V4Zn5 (I4/mmm): theory against experiment

Lattice constant c
- calculated, PBEsol: 3.16 Å
- expt.: 3.224 Å (diffraction)

Lattice constant a
- calculated, PBEsol: 8.707 Å
- expt.: 8.91 Å

Volume
- calculated, the learned potential PET-OMATPES, at its own relaxed structure and not DFT's: 13.65 Å³/atom
- calculated, r2SCAN+rVV10: 13.55 Å³/atom
- calculated, r²SCAN: 13.73 Å³/atom
- calculated, PET-MAD-S 1.6 (machine-learned potential): 13.6 Å³/atom
- calculated, PBE: 13.75 Å³/atom
- calculated, MACE-MPA-0 (machine-learned potential): 13.93 Å³/atom
- calculated, LDA: 12.77 Å³/atom
- calculated, PBEsol: 13.3 Å³/atom
- expt.: 14.22 Å³/atom (diffraction)